Simulation summary

compound; space group; case; functional; result; observed
EuHf(SO4)3; R3c; -; DFT (r2SCAN); local magnetic moment on Eu 6.73 Bohr magnetons; -
TlRe6Se8Cl3; P-1; -; DFT (r2SCAN); "number of 6s electrons per thallium atom in filled states 2.0; occupied Tl 6s band center relative to the valence band maximum -4.19 eV; number of 6p electrons per thallium atom in filled states 0.7; number of 5d electrons per rhenium atom in filled states 5.6; occupied Re 5d band center relative to the valence band maximum -2.97 eV; number of 4p electrons per selenium atom in filled states 4.3"; -
Ta5MnFe4; P4/mmm; -; DFT (r2SCAN); "Fermi-level density of states g(E_F) in the presence of SOC 0.58 per eV per atom; spin-orbit-corrected cohesive energy E_coh 6.00 eV atom⁻¹"; -
ScRhIrGa; F-43m; -; DFT (r2SCAN); "G-modulus 95.2 GPa; elastic modulus (E) 246 GPa; ν 0.29; volumetric mass density 11.4 g/cm3; B 196 GPa; universal anisotropy index A^U 0.04"; -
La2Rh2Al; Immm; -; DFT (r2SCAN); "interband imaginary permittivity ε″ at 0.5 eV 62; interband imaginary permittivity ε″ at 0.75 eV 45; interband imaginary permittivity ε″ at 1 eV 32; interband imaginary permittivity ε″ at 1.25 eV 25; interband imaginary permittivity ε″ at 1.5 eV 20; interband imaginary permittivity ε″ at 2 eV 15"; -
Ag2AsS2; C2/m; -; DFT (r2SCAN); volume 22.9 Å3/atom; Ag2AsS2 (Pc): volume = 21.05 Å³/atom (diffraction)
ScAuSi; P-6m2; -; hybrid DFT (HSE06); computed energy gap 0.00 eV; -
C8H8CuN14O4; P2_1/c; -; r2SCAN+rVV10; formation energy per atom -0.14 eV atom⁻¹; -
FeCo2InC; P4/mmm; -; DFT (r2SCAN); "mean atoms-in-molecules (AIM) basin volume for Fe 10.6 Å³; mean atoms-in-molecules (AIM) basin volume for Co 11.1 Å³; mean atoms-in-molecules (AIM) basin volume for In 15.8 Å³; mean atoms-in-molecules (AIM) basin volume for C 8.7 Å³"; -
RbNaPaS3; P2_1/m; -; r2SCAN+rVV10; formation energy per atom -1.70 eV atom⁻¹; -
SrYZn10; Pmmm; -; DFT (r2SCAN); "avg. Bader charge (Sr) 1.31 e; avg. Bader charge (Y) 1.64 e; avg. Bader charge (Zn) -0.30 e"; -
indium antimonide-I; -; -; GW (G0W0@HSE06); computed energy gap 0.36 eV; band gap = 0.17 eV (sphalerite, 300 K, direct)
CaMo2O7; P21; -; DFT (r2SCAN); "C44 5.2 GPa; C55 10.1 GPa; C66 12.1 GPa; C15 8.2 GPa; C25 5.0 GPa; C35 -3.9 GPa"; -
C15H11NO3; P-1; -; r2SCAN+rVV10; "number of 2p electrons per carbon atom in filled states 2.7; occupied C 2p band center relative to the valence band maximum -4.87 eV; number of 1s electrons per hydrogen atom in filled states 0.7; occupied H 1s band center relative to the valence band maximum -5.83 eV; number of 2p electrons per oxygen atom in filled states 4.6; occupied O 2p band center relative to the valence band maximum -3.96 eV"; -
Sr2Rh3Sn5; Ibam; 119Sn Mössbauer spectroscopy; DFT (r2SCAN); ⟨δ⟩ relative to CaSnO3 or SnO2 1.89 mm/s; -
Nb2Ni3Se8; Pbam; -; r2SCAN + SOC; E_g (r2SCAN+SOC) 0.39 eV; -
Cu2MnTe3; P21/m; -; r2SCAN+rVV10; "electric field gradient V_zz at Mn -0.96 ×10²¹ V/m²; η of the EFG at Mn 0.05; unsigned quadrupole coupling constant (QCC) of Mn 7.64 MHz; Mn NQR frequency ν_NQR (highest line) 2.29 MHz"; -
α-PbSnF4; P4/nmm; -; hybrid DFT (HSE06); "computed smallest direct gap 4.38 eV; computed band-gap energy (incl. SOC) 4.13 eV; computed min. direct gap (incl. SOC) 4.24 eV"; PbSnF4 (fluorite, Fm-3m): band gap = 3.5 eV (quenched to room temperature)
FeRhIr4; Pmmm; -; DFT (r2SCAN); "3d-projected local density of states at the Fermi level per eV per iron atom 0.72; 4d-projected local density of states at the Fermi level per eV per rhodium atom 0.80; 5d-projected local density of states at the Fermi level per eV per iridium atom 0.90"; -
Ca3CdSe4; P4/mmm; -; r2SCAN+rVV10; hole eff. mass (ab plane) 0.34 mₑ; -
Sc8P3Se4S; R-3m; -; DFT (r2SCAN); "ε_1 at 633 nm 2.5; ε″(633 nm) 4.6"; -
Zr5Ge3N; P63/mcm; -; DFT (r2SCAN); "plasma energy ħω_p 2.61 eV; √⟨v_F²⟩ 3.41 ×10⁵ m/s; ρ_0 × λ 26.3 ×10⁻¹⁶ Ω m²; ω_p,min 2.15 eV; ħω_p (max) 3.36 eV; resistivity × MFP along the best axis 17.6 ×10⁻¹⁶ Ω m²"; -
Ba3Al2SnSi; Imm2; -; DFT (r2SCAN); "C11 84.7 GPa; C12 15.4 GPa; C13 17.8 GPa; C22 62.7 GPa; C23 21.2 GPa; C33 62.4 GPa"; -
CuPS3; C2/m; -; DFT (r2SCAN); electron band mass 0.95 mₑ; -